DFT results

crystal & symmetry & case & method & result & expt. \\
\hline
La4S4TeSe & C2/m & - & HSE & theoretical band gap 2.9 eV & - \\
In1 La1 S2 & R-3m & - & GGA-PBEsol & reciprocal of the direction-averaged inverse hole effective mass 0.358 m₀; isotropic shear modulus μ (Hill approximation) 20.47 GPa; Young's modulus (Voigt–Reuss–Hill average) 53.10 GPa; stiffness matrix element C11 73.63 GPa; stiffness matrix element C12 25.85 GPa & - \\
Cs4 Li4 Se1 Te3 & I4mm & - & rMGGAC & reciprocal of the direction-averaged inverse hole effective mass 0.949 m₀ & - \\
copper germanium selenide & P31m & - & DFT-LDA & cell volume per atom 21 Å3/atom & Cu2GeSe3 (Cc): volume = 21.48 Å³/atom (293 K, diffraction) \\
Au1 Ca1 Si1 Zn2 & I4mm & - & HSE & frequency of the lowest Γ-point optical mode (negative values denote imaginary frequencies) 89.16 cm^-1 & - \\
Mg1 Sn5 Te6 & C2/m & - & GGA-PBEsol & formation energy -0.4 eV atom⁻¹ & - \\
Al5 Bi3 Se3 & Pmm2 & - & MS1 & cell volume per atom 30 Å3/atom & - \\
A-type Y2O3 & P-3m1 & +2.25% uniaxial strain along [1-100] & PET-MAD-S 1.6 (machine-learned potential) & cell volume per atom 14 Å3/atom & unstrained Y2O3 (Ia-3): volume = 14.87 Å³/atom (diffraction) \\